Computed values

Task: estimate the r2SCAN meta-GGA result for TlCuPTeSe₂ (P2₁/c, No. 14).
Answer: formation energy -0.24 eV/atom

Task: estimate the r2SCAN+rVV10 result for cadmium beryllium telluride (CdBe₂Te₃) (P4₂/mnm, No. 136).
Answer: formation energy -0.40 eV/atom

Q: What does r2SCAN meta-GGA give for Tc₄Os₂CN (P6̄m2, No. 187)?
A: The formation energy is -0.12 eV/atom.

Task: estimate the r2SCAN meta-GGA result for ullmannite-type BiIrS.
Answer: formation energy -0.34 eV/atom

Q: What does r2SCAN meta-GGA give for calcium titanium nitride (CaTi₃N₄) (P6₃/mmc, No. 194)?
A: The formation energy is -1.76 eV/atom.

Q: What does r2SCAN meta-GGA give for zinc indium tin oxide (ZnIn₂SnO₆) (R3, No. 146)?
A: The formation energy is -1.77 eV/atom.

Q: What does r2SCAN+rVV10 give for HfNbONS2 (P21)?
A: The formation energy is -1.95 eV/atom.

Task: estimate the HSE06 hybrid DFT result for barium platinum oxide (BaPtO₃) (P6₃cm, No. 185).
Answer: formation energy -1.58 eV/atom

Q: What does r2SCAN+rVV10 give for indium hafnium tin oxide (In₁₁HfSn₄O₂₄) (C2, No. 5)?
A: The formation energy is -1.90 eV/atom.

Task: estimate the r2SCAN meta-GGA result for SiO₂ (Pna2₁, No. 33).
Answer: formation energy -3.05 eV/atom
Experiment gives SiO2 (α-tridymite) a formation enthalpy of -909.06 kJ/mol (298 K).

Q: What does DFT (PBEsol) give for magnesium aluminum oxide (Mg₅Al₁₆O₃) (I4/mmm, No. 139)?
A: The formation energy is -0.63 eV/atom.

Task: estimate the r2SCAN meta-GGA result for lithium copper silicide (Li₃Cu₁₂Si₄) (I4̄3d, No. 220).
Answer: formation energy -0.14 eV/atom

Task: estimate the r2SCAN meta-GGA result for tantalum cobalt silicide (Ta₄CoSi) (Cmme, No. 67).
Answer: formation energy -0.40 eV/atom

Q: What does r2SCAN meta-GGA give for calcium scandium oxide (CaSc₂O₄) (Pnma, No. 62)?
A: The formation energy is -3.69 eV/atom.

Q: What does r2SCAN meta-GGA give for CuSe (F-43m)?
A: The formation energy is -0.19 eV/atom.
In the lab, CuSe (P63/mmc) shows a formation enthalpy of -39.6 kJ/mol, or -0.205 eV per atom (at 298 K, by calorimetry).

Task: estimate the r2SCAN meta-GGA result for AuInGeTe₄ (I4̄, No. 82).
Answer: formation energy -0.21 eV/atom

Q: What does r2SCAN meta-GGA give for HfTaC2 (I41/amd)?
A: The formation energy is -0.92 eV/atom.

Task: estimate the HSE06+D3 result for AgAuInGaTe₄ (I4̄, No. 82).
Answer: formation energy -0.26 eV/atom

Q: What does HSE06 hybrid DFT give for Ba₂LaAs₂Cl (Pmmn, No. 59)?
A: The formation energy is -1.81 eV/atom.

Task: estimate the r2SCAN+rVV10 result for GeSe2 (Fdd2).
Answer: formation energy -0.29 eV/atom
In the lab, GeSe2 (P21/c) shows a formation enthalpy of -102 kJ/mol (by combustion calorimetry in fluorine).

Q: What does r2SCAN meta-GGA give for SrCaGeTa4Si7O28 (P1)?
A: The formation energy is -3.01 eV/atom.

Task: estimate the r2SCAN+rVV10 result for AlGe₈As (R3m, No. 160).
Answer: formation energy -0.09 eV/atom

Q: What does r2SCAN meta-GGA give for Cs₂Cu₂GeTe₄ (Ibam, No. 72)?
A: The formation energy is -0.56 eV/atom.

Q: What does r2SCAN meta-GGA give for RePt2 (P63/mmc)?
A: The formation energy is -0.09 eV/atom.

Task: estimate the r2SCAN+rVV10 result for OsW2Te4 (P1).
Answer: formation energy -0.09 eV/atom

Q: What does HSE06 hybrid DFT give for Cu3Hg2Ga3Ge4Te16 (P-4)?
A: The formation energy is -0.24 eV/atom.

Task: estimate the r2SCAN meta-GGA result for π-SnSe (P213) (no spin).
Answer: formation energy -0.44 eV/atom
In the lab, SnSe (Pnma) shows a formation enthalpy of -94.1 kJ/mol (298 K).

Q: What does r2SCAN+rVV10 give for rhodium iridium selenide (RhIrSe₃) (R3̄, No. 148)?
A: The formation energy is -0.42 eV/atom.

Q: What does r2SCAN meta-GGA give for intermetallic Sc₃Zr₄Tc₁₆Zn (P3m1, No. 156)?
A: The formation energy is -0.29 eV/atom.

Task: estimate the HSEsol result for Ba2Y2ZrTiN6 (C2).
Answer: formation energy -1.57 eV/atom

Q: What does r2SCAN meta-GGA give for Ge3O3N2 (Pbam)?
A: The formation energy is -1.01 eV/atom.

Task: estimate the HSE06+D3 result for ordered WSe₀.₅S₁.₅ (P6̄m2, No. 187).
Answer: formation energy -0.83 eV/atom